{"compound": "ordered PdGa0.25Al0.75", "space_group": "R3", "system": "neutral Pd-on-Ga antisite defect, 32 atoms per supercell, pure elements as reference", "method": "PET-MAD-S 1.6 (machine-learned potential)", "ΔEf [eV]": 0.95}
{"compound": "Pt5Ag", "space_group": "Cmmm", "method": "PET-OMAD-S (machine-learned potential)", "B0 [GPa]": 234}
{"compound": "Pd3CuZn", "space_group": "Cmcm", "method": "DFT-LDA", "remark": "doubtful", "N(E) within ~0.2 eV of EF [states/eV per atom]": 0.460}
{"compound": "Sc2Pd2Ge", "space_group": "C2/c", "system": "(100) surface, 8.5 Å film", "method": "AM05", "N(E) within ~0.2 eV of EF [states/eV per atom]": 0.655}
{"compound": "Ba2Ir2BSn2", "space_group": "C2/m", "system": "Pb atom occupying a Sn lattice site, on 1 of 8 sublattice sites", "method": "HISS", "N(E) within ~0.4 eV of EF [states/eV per atom]": 0.287}
{"compound": "V4ZnC2S", "space_group": "P-6m2", "method": "PBEsol+DMFT", "calculated bandgap [eV]": 0.00}
{"compound": "VCr2Co4Rh", "space_group": "I4/mmm", "method": "PBEsol+DMFT", "highest long-lived on-site d-electron moment in the paramagnetic (PM) phase [μB]": 0.638, "max. instantaneous d moment [μB]": 2.134, "quasiparticle mass renormalization": 1.533}
{"compound": "YPt6B2", "space_group": "P6/mmm", "system": "neutral B monovacancy, 54 atoms per supercell, pure elements as reference", "method": "DFT (PBEsol)", "ΔEf [eV]": 1.53}
{"compound": "Y2CoPtC", "space_group": "P4/mmm", "method": "r2SCAN meta-GGA", "cell parameter a [Å]": 4.954, "lattice constant c [Å]": 3.566}
{"compound": "CrB-type NbB", "system": "O atom occupying a B lattice site, on 1 of 14 sublattice sites", "method": "r2SCAN+rVV10", "ΔE_sub [eV]": -0.14}
{"compound": "LiInP2O7", "space_group": "P21", "system": "Na atom occupying a Li lattice site, on 1 of 6 sublattice sites", "method": "DFT (PBEsol)", "remark": "doubtful: the cell isn't fully relaxed", "ΔE_sub [eV]": 0.33}
{"compound": "Mn3Al9Ga", "space_group": "Cm", "system": "two solute atoms near each other", "method": "DFT (PBEsol)", "N(E) within ~0.4 eV of EF [states/eV per atom]": 0.521, "spin polarization P close to the Fermi level [%]": 7.77, "total magnetic moment per cell [μB]": 4.059, "largest local magnetic moment (spin contribution) [μB]": 0.872, "E(pair) − E(isolated defects) [eV]": -0.132}
{"compound": "scheelite-type BaMoO4", "space_group": "I41/a", "method": "B3LYP", "calculated bandgap [eV]": 6.02, "expt.": "band gap = 4.43 eV (Urbach fit of absorption edge)"}
{"compound": "Ca2LaZn2Ga2", "space_group": "R-3m", "method": "r2SCAN meta-GGA", "cell parameter a [Å]": 4.430, "lattice constant c [Å]": 32.21, "ρ [g/cm3]": 4.454, "nearest-neighbor distance averaged over all atoms [Å]": 2.822, "minimum interatomic distance [Å]": 2.558}
{"compound": "NbVB", "space_group": "I4/mmm", "system": "neutral B monovacancy, 30 atoms per supercell, pure elements as reference", "method": "r2SCAN+SOC", "ΔEf [eV]": 3.49}
{"compound": "Ir", "method": "MEAM (force field)", "atomic volume [Å3/atom]": 14.2, "expt.": "volume = 14.15 Å³/atom (diffraction)"}